HfSiO4 (space group Cmmm) (+1.5% uniaxial strain along [001], other dimensions held) was studied in GGA-PBE, where its mean distance to the closest neighbouring atom equals 1.872 Å, its shortest bond length from Hf to its first coordination sphere equals 2.058 Å and its maximum first-shell Hf–neighbour separation r_max equals 2.108 Å. MgZnO2 (space group P4/mmm) (-0.75% biaxial strain in the (001) plane) was studied in WC, where its atomic volume equals 9.5 Å3/atom. Within GGA-PBEsol, VTaS5 (space group I4mm, No. 107) (at 1 GPa) is found to have an atomic volume of 30.4 Å3/atom. Within GGA-PBEsol, Ag5In3Sb4 (space group Pmm2) (+3.6% shear strain between [001] and [010]) is found to have a strain energy of 1.421 meV per atom and a shear stress of 0.496 GPa. Within GGA-PBE, MnCoNi6 (space group P4/mmm) (+4.5% biaxial strain in the (001) plane) is found to have a lattice parameter along the a axis of 3.704 Å, a cell length c of 6.748 Å, a crystal density of 8.358 g/cm³, a mean distance to the closest neighbouring atom of 2.490 Å, a shortest bond length from Ni to its first coordination sphere of 2.474 Å and a maximum first-shell Ni–neighbour separation r_max of 2.619 Å. Within r²SCAN, PdAu2Bi (space group P3m1) (at 8 GPa) is found to have a lattice parameter along the a axis of 3.183 Å, a crystal density of 15.49 g/cm³ and an average of the 12 shortest interatomic distances from the Bi site of 3.054 Å. Within GGA-PBEsol, SnSi7C8 (space group Cm, No. 8) ((001)-plane biaxial strain: -1%) is found to have a strain energy of 3.663 meV per atom and a ⟨σ∥⟩ (tension positive) of -5.335 GPa. Within GGA-PBE, FeCoPt6 (space group P4mm) is found to have a magnetic moment per atom of 0.00 μB per atom. Within GGA-PBE, Co3Fe5Nb4 (space group P63/mmc, No. 194) is found to have a magnetic moment per atom of 0.56 μB per atom. Hf5Se6Te4 (space group P3m1, No. 156) was studied in SevenNet-0 (machine-learned potential) (remark: doubtful: it includes the strain energy of another functional's geometry), where its ΔHf equals -1.14 eV atom⁻¹. Within GGA-PBE, MgCe (space group Pm-3m, No. 221) (+0.8% axial strain in the [001] direction) is found to have an atomic volume of 29.7 Å3/atom. When unstrained MgCe (Pm-3m) is measured, the volume is 29.61 Å³/atom (diffraction). MoWC (space group P3m1, No. 156) (-4.5% strain along [1-100], no Poisson relaxation) was studied in GGA-PBEsol, where its mean distance to the closest neighbouring atom equals 2.060 Å, its shortest bond length from Mo to its first coordination sphere equals 2.057 Å and its maximum first-shell Mo–neighbour separation r_max equals 2.089 Å. Within GGA-PBEsol, Al2InGaN4 (space group P4/mmm, No. 123) is found to have a bulk modulus K of 221 GPa. Within r2SCAN+rVV10, CrSr2GeO6 (space group Fm-3m, No. 225) (at the lattice parameters of Sr2CrSnO6) is found to have a DOS within ~0.2 eV of EF of 0.412 states/eV per atom, a spin polarisation in the vicinity of the Fermi level of 98.31 % and a maximum local spin moment of 2.258 μ_B. MgGeN2 (space group R3m, No. 160) was studied in DFT-LDA (remark: doubtful: it includes the strain energy of another functional's geometry), where its ΔHf equals -0.67 eV atom⁻¹. Within SevenNet-l3i5 (machine-learned potential), LaInScAlO6 (space group I-4) is found to have a min. optical phonon freq. at Γ (imag. as negative) of -190.6 1/cm. Within r²SCAN, InLiCs2Cl6 (space group R-3m, No. 166) ((0001)-plane biaxial strain: +1.6%) is found to have a lattice strain perpendicular to the (0001) planes of -0.794 %. Within optB88-vdW, MnSi (space group P63/mmc, No. 194) (initially wurtzite) (remark: doubtful: it includes the strain energy of another functional's geometry) is found to have a ΔHf of 0.29 eV atom⁻¹. Experimentally, MnSi (P213) has a formation enthalpy of -58.62 kJ/mol, or -0.30375 eV/atom. Within LDA+U, rhombohedral FeBiO3 (space group R3c, No. 161) (at 15 GPa) (remark: doubtful) is found to have a hole effective mass (harmonic mean over directions) of 1.153 m₀. V2Nd2O7 (space group Fd-3m, No. 227) ((001)-plane biaxial strain: -1.5%) was studied in GGA-PBEsol (remark: doubtful: the cells may be in different spin or electronic states, so their differences needn't come from the stated change), where its DOS within ~0.4 eV of EF equals 1.386 states/eV per atom and its strain energy equals 11.88 meV per atom. PtVS4 (space group C2/m, No. 12) was studied in GGA-PBE, where its magnetic moment per atom equals 0.19 μB per atom. GaAl3O6 (space group R3) was studied in r²SCAN, where its ΔHf equals -3.00 eV atom⁻¹. CuAgIrCo (space group P3m1, No. 156) was studied in GGA-PBE, where its atomic volume equals 14.0 Å3/atom. AlCuLa4O8 (space group C2/m, No. 12) ((010)-plane biaxial strain: +2.4%) was studied in WC, where its computed direct gap Eg,dir equals 0.570 eV.